{"formula": "Ti₂W intermetallic", "sg": "C2/m", "xc": "SevenNet-l3i5 (machine-learned potential)", "average volume per atom [A^3/atom]": 16.3}
{"formula": "InAl2BP4", "sg": "Amm2", "xc": "HSE06", "calculated energy gap [eV]": 1.25}
{"formula": "V2PdC", "sg": "R3m", "xc": "PBEsol", "bulk modulus [GPa]": 229}
{"formula": "MgTiCuZn intermetallic", "sg": "F4̄3m", "xc": "HSE06", "electronic DOS in a window of about ±0.2 eV centered on the Fermi energy [states/eV per atom]": 0.416, "mean carrier speed at the Fermi energy [10⁵ m/s]": 5.524}
{"formula": "Mg₃Cd₂ZnSe₆ (magnesium cadmium zinc selenide)", "sg": "P4̄m2", "xc": "PET-OMat-S (machine-learned potential)", "elastic stiffness c44 [GPa]": 23.54, "polycrystalline Poisson's ratio ν (Hill average)": 0.334, "speed of sound (longitudinal, polycrystalline) [km s⁻¹]": 4.043, "speed of sound (shear waves, polycrystal) [km s⁻¹]": 2.018, "θD from the mean sound velocity [K]": 223.8}
{"formula": "Nb₂W₃Ta₄ intermetallic", "sg": "P3̄m1", "xc": "HSE12s", "average volume per atom [A^3/atom]": 17.1}
{"formula": "Ta₂ZrWC₂ (tantalum zirconium tungsten carbide)", "sg": "P3m1", "xc": "r2SCAN", "electronic DOS in a window of about ±0.2 eV centered on the Fermi energy [states/eV per atom]": 0.194, "unscreened plasma energy averaged over polarisation directions [eV]": 1.770, "free-carrier plasma energy in the ab plane [eV]": 1.947, "intraband plasma frequency ωp (E ∥ c) [eV]": 1.348, "orientation-averaged ρλ product [10⁻¹⁶ Ω m²]": 55.84, "in-plane ρλ product [10⁻¹⁶ Ω m²]": 47.04}
{"formula": "Hf₄ZnGaO₂ (hafnium zinc gallium oxide)", "sg": "P6̄m2", "xc": "PBEsol", "remark": "without LO-TO splitting", "highest phonon wavenumber at q = 0 (without LO–TO splitting) [cm⁻¹]": 422}
{"formula": "Sr₄SnTe₅ (strontium tin telluride)", "sg": "I4/mmm", "xc": "sX-LDA", "calculated energy gap [eV]": 1.09}
{"formula": "AgAl3", "sg": "Pmmm", "xc": "PBEsol", "dimensionless electron–phonon coupling λel-ph": 0.462, "electron mean free path at room temperature [nm]": 13.42}
{"formula": "B5N3AsP", "sg": "Amm2", "xc": "GFN1-xTB (tight binding)", "average volume per atom [A^3/atom]": 10.4}
{"formula": "Ni₅Si (nickel silicide)", "sg": "Cmmm", "xc": "PBEsol", "E_f [eV atom⁻¹]": -0.33}
{"formula": "Al₃PSb₂", "sg": "I4̄m2", "case": "biaxial ε∥ = -3%, (001) plane", "xc": "PBEsol", "energy difference ΔE with respect to the unstrained lattice [meV/atom]": 14.49, "mean in-plane stress σ∥ (positive = tensile) [GPa]": -3.079}
{"formula": "Sr2MgBN3", "sg": "P4/mmm", "xc": "r²SCAN+D3(BJ)", "calculated energy gap [eV]": 0.98}
{"formula": "ZnO", "sg": "F-43m", "case": "+1.6% biaxial strain in the (110) plane", "xc": "PBEsol", "average volume per atom [A^3/atom]": 12.0, "observed": "unstrained ZnO (P63mc): volume 11.90 Å³/atom (298 K, diffraction)"}
{"formula": "Ti₃Mn₂Fe intermetallic", "sg": "P4/mmm", "xc": "LDA", "net magnetization [Bohr magnetons per atom]": 0.00}
{"formula": "RbCs₂TeF", "sg": "P4/mmm", "xc": "DD-r²SCANH", "calculated direct band gap [eV]": 3.623}
{"formula": "GaAl₂As₂P", "sg": "Cm", "xc": "r2SCAN", "average volume per atom [A^3/atom]": 22.0}
{"formula": "HgMg₃S₂Se₂", "sg": "Pmm2", "xc": "PET-OMat-S (machine-learned potential)", "remark": "without LO-TO splitting", "highest phonon wavenumber at q = 0 (without LO–TO splitting) [cm⁻¹]": 350}
{"formula": "MoAlN₂ (molybdenum aluminum nitride)", "sg": "P3m1", "xc": "PET-MAD-S 1.6 (machine-learned potential)", "lowest ω_opt(Γ) (< 0 if imaginary) [cm⁻¹]": 170.3}
{"formula": "Cu2ZnSnS4", "sg": "I-4", "case": "-2.4% biaxial strain in the (001) plane", "xc": "r2SCAN", "a [angstrom]": 5.284, "lattice parameter c [angstrom]": 11.14, "volumetric mass density [g/cc]": 4.691, "average nearest-neighbor distance [angstrom]": 2.308, "shortest S–X distance (X in the first shell) [angstrom]": 2.284, "longest S bond length in the first coordination shell [angstrom]": 2.429, "observed": "unstrained Cu2ZnSnS4 (I-4): a = 5.434, c = 10.838 Å (single crystal, off-stoichiometric, Cu/(Zn+Sn)=0.99, Zn/Sn=0.90), density 4.404 g/cm³ (single crystal)"}
{"formula": "zinc titanium nitride", "sg": "I4̄2d", "xc": "PBEsol", "elastic stiffness c13 [GPa]": 149.8, "elastic stiffness c33 [GPa]": 228.6, "elastic stiffness c44 [GPa]": 80.22, "polycrystalline Poisson's ratio ν (Hill average)": 0.348, "speed of sound (longitudinal, polycrystalline) [km s⁻¹]": 7.080, "speed of sound (shear waves, polycrystal) [km s⁻¹]": 3.416}
{"formula": "Cd₂Sn₃O₈ (cadmium tin oxide)", "sg": "C2/m", "case": "at 4.5 GPa", "xc": "r2SCAN", "a [angstrom]": 10.84, "length of lattice vector b [angstrom]": 6.268, "lattice parameter c [angstrom]": 5.313, "volumetric mass density [g/cc]": 6.918, "average nearest-neighbor distance [angstrom]": 2.070, "shortest Cd–X distance (X in the first shell) [angstrom]": 2.197}
{"formula": "Cu2InAlTe4", "sg": "I-4", "xc": "HSE12", "elastic stiffness c33 [GPa]": 70.21, "elastic stiffness c44 [GPa]": 32.09, "polycrystalline Poisson's ratio ν (Hill average)": 0.294, "speed of sound (longitudinal, polycrystalline) [km s⁻¹]": 3.820, "speed of sound (shear waves, polycrystal) [km s⁻¹]": 2.063, "θD from the mean sound velocity [K]": 223.1}
{"formula": "BGaAlP3", "sg": "P3m1", "xc": "PBEsol", "hole effective mass mh* harmonically averaged over directions [m₀]": 0.288, "arithmetic mean of the Voigt and Reuss shear moduli [GPa]": 59.70, "Young's modulus E in the Hill approximation [GPa]": 149.3, "elastic stiffness c11 [GPa]": 175.5, "elastic stiffness c12 [GPa]": 54.99}
{"formula": "RhCu₂Al₂ intermetallic", "sg": "Cm", "xc": "HSE06", "calculated energy gap [eV]": 0.00}
{"formula": "YAlSbAsO₈", "sg": "I4̄m2", "xc": "MACE-MPA-0 (machine-learned potential)", "remark": "without LO-TO splitting", "highest phonon wavenumber at q = 0 (without LO–TO splitting) [cm⁻¹]": 948}
{"formula": "BaSr3CaO5", "sg": "Cm", "xc": "PBEsol", "speed of sound (shear waves, polycrystal) [km s⁻¹]": 3.256, "θD from the mean sound velocity [K]": 419.2}
{"formula": "NaAlH₂ (sodium aluminum hydride)", "sg": "Cmcm", "xc": "HSE06", "volumetric mass density [g/cc]": 1.371, "average nearest-neighbor distance [angstrom]": 1.849, "a [angstrom]": 4.946, "length of lattice vector b [angstrom]": 11.38, "lattice parameter c [angstrom]": 4.473, "⟨d⟩ from the Na site to its 6 NNs [angstrom]": 2.505}
{"formula": "LaNiAgGa intermetallic", "sg": "R3m", "case": "fixed LaNiCuGa cell", "xc": "r2SCAN", "lowest ω_opt(Γ) (< 0 if imaginary) [cm⁻¹]": 93.60}
{"formula": "CaScPt₂Al intermetallic", "sg": "I4̄m2", "xc": "PBEsol", "electrical resistivity at 300 K [μΩ cm]": 22.2}
{"formula": "Ag₂RbPS₄", "sg": "I4̄2m", "xc": "PBEsol", "average volume per atom [A^3/atom]": 22.4}